Simulation summary

Compound & Symmetry & Case & experimental value & Method & Remark & Result \\
\hline
CuIn4 & Im-3m & - & - & DFT-PBEsol & - & formation energy 0.08 eV/atom \\
Hf2Ta3Si4 & P21/c & - & - & DFT (r2SCAN) & - & density of states within about 0.4 eV of the Fermi level 0.317 states/eV per atom \\
Ta9Cu & Cmmm & at 4.5 GPa & - & DFT (r2SCAN) & - & lattice constant a 3.328 Å; lattice constant b 4.567 Å; lattice constant c 22.56 Å; density 16.39 g/cm³; mean distance to the nearest neighbour 2.764 Å; shortest distance from Ta to its first shell of neighbours 2.631 Å \\
hexagonal lead telluride (PbTe) & P6$_{3}$/mmc, No. 194 & +1% uniaxial strain along [0001] & unstrained PbTe (Fm-3m): volume = 33.61 Å³/atom (298 K, diffraction) & hybrid DFT (HSE06) & - & volume 35.2 Å³/atom \\
orthorhombic nickel silicide (Ni$_{5}$Si) & Cmmm, No. 65 & -0.8% biaxial strain in the (001) plane & - & DFT-PBEsol & - & volume 10.3 Å³/atom \\
tetragonal calcium iridium arsenide (Ca$_{2}$Ir$_{3}$As$_{4}$) & P4mm, No. 99 & - & - & DFT (LDA) & doubtful & density of states within about 0.2 eV of the Fermi level 0.404 states/eV per atom \\
SnMoSeTe3 & P-6m2 & - & - & r2SCAN+rVV10 & - & formation energy -0.14 eV/atom \\
monoclinic strontium silver telluride (SrAg$_{2}$Te$_{2}$) & C2/c, No. 15 & - & - & DFT (LDA) & doubtful: it includes the strain energy of another functional's geometry & formation energy -0.57 eV/atom \\
cubic Ta-Fe-Cd compound TaFe$_{4}$Cd & F$\bar{4}$3m, No. 216 & - & - & MACE-MPA-0 (machine-learned potential) & - & lowest optical phonon at the zone centre (negative if imaginary) 127.7 cm⁻¹ \\
rhombohedral Mg$_{2}$YAsO$_{6}$ & R3, No. 146 & R3 order with 23% unlike pairs & - & DFT-PBEsol & - & formation energy -2.52 eV/atom \\
tetragonal Ru-Ni-Al compound Ru$_{2}$NiAl$_{3}$ & P4/mmm, No. 123 & +1.6% uniaxial strain along [001] & - & MS-B86bl & - & volume 13.0 Å³/atom \\
tetragonal Ta-Rh-Au compound TaRhAu & I4mm, No. 107 & - & - & DFT (r2SCAN) & - & density of states within about 0.2 eV of the Fermi level 0.535 states/eV per atom; mean Fermi velocity 3.887 10⁵ m/s \\